CaPbSn2O6 [Pmm2] | SevenNet-l3i5 (machine-learned potential) | volume 14.0 Å³/atom
Mo<sub>3</sub>S<sub>4</sub> [R-3], sheared by +3% between the [11-20] and [0001] axes | GAM | energy relative to the unstrained cell 1.420 meV/atom | shear stress 0.872 GPa
ordered ZrRhSb<sub>0.25</sub>As<sub>0.75</sub> [P-43m] | HSE06 | volume 18.9 Å³/atom
WSSe [P-6m2], -0.5% biaxial strain parallel to (0001) | GLLB-SC | mean electron mass 0.42 m_e
Hg<sub>3</sub>Mn<sub>4</sub>S<sub>3</sub>Te<sub>4</sub> [R3m], at the lattice parameters of Hg<sub>3</sub>Zn<sub>4</sub>S<sub>3</sub>Te<sub>4</sub> | PBEsol | net moment 1.37 μB/atom
ScIrFeB<sub>2</sub> [I-4m2] | MACE-MPA-0 (machine-learned potential) (remark: without LO-TO splitting) | top optical phonon 442 cm-1
Ti2MoRh [Pm-3m] | optB86b-vdW (remark: doubtful: it includes the strain energy of another functional's geometry) | energy relative to the Fm-3m order 0.750 meV/atom
C<sub>14</sub>H<sub>20</sub>AgF<sub>12</sub>N<sub>2</sub>O<sub>2</sub> [P2/c] | rVV10 | volume 9.5 Å³/atom
Ta3MoCo2Cu2 [P4mm] | OFR2 | net moment 0.25 μB/atom
NdTe<sub>3</sub> [Cmcm] | BEEF-vdW | volume 32.8 Å³/atom; vs measured: NdTe3 (Ama2): volume 30.64 Å³/atom (diffraction)
C<sub>8</sub>H<sub>8</sub>Br<sub>4</sub> [P2<sub>1</sub>/c], +2.25% biaxial strain parallel to (001) | r2SCAN+D3(BJ) | volume 13.5 Å³/atom; vs measured: unstrained C8H8Br4 (P21/c): volume 13.40 Å³/atom (173 K, diffraction)
CSe<sub>2</sub> [Pa-3], at 3 GPa | HSE06+D3 | theoretical band gap 2.77 eV
PtPdSi<sub>2</sub> [Fm-3m] | TM | theoretical band gap 0.00 eV
UIrSb [F-43m] | PBEsol | energy of formation -0.31 eV/atom
SnGe<sub>6</sub>Se<sub>3</sub>Te<sub>4</sub> [R3m] | HSE06 (remark: doubtful: it includes the strain energy of another functional's geometry) | energy of formation -0.12 eV/atom
MnGa<sub>2</sub> [I4/mmm] | PBEsol+SOC | net moment 0.32 μB/atom
ordered YSc<sub>0.5</sub>Al<sub>0.5</sub>N<sub>2</sub> [C2/m] | LDA (VWN) | theoretical band gap 0.21 eV
C<sub>6</sub>H<sub>14</sub>Cl<sub>4</sub>CoSb<sub>2</sub> [P2<sub>1</sub>/c] | r2SCAN+D3(BJ) | net moment 0.11 μB/atom
Zn2Fe3Ge [R-3m], spins parallel | LDA | density of states within about 0.2 eV of the Fermi level 0.845 states/eV per atom | spin polarisation near the Fermi level -56.82 % | largest spin moment on one atom 1.903 μB
CdTiN2 [Pna21] | r²SCAN | energy of formation -0.90 eV/atom
SrNiCl<sub>6</sub> [R-3] | PBEsol (remark: doubtful) | mean electronic relative permittivity 7.170 | long-wavelength refractive index (mean over directions) 2.678
CsRb<sub>2</sub>Ag<sub>3</sub>As<sub>2</sub> [R-3m], -4.5% biaxial strain parallel to (0001) | HSE06 | lattice constant a 6.044 Å | lattice constant c 22.84 Å | density 5.359 g/cm³ | mean distance to the nearest neighbour 2.957 Å | shortest distance from As to its first shell of neighbours 2.557 Å | longest distance from As to its first shell of neighbours 2.557 Å
Na2ZnF4 [I4/mmm] | HSE06 | theoretical smallest direct gap 7.379 eV | hole mass (harmonic mean over directions) 1.173 m_e
RhRu<sub>7</sub> [Fm-3m] | r2SCAN+rVV10 | theoretical band gap 0.00 eV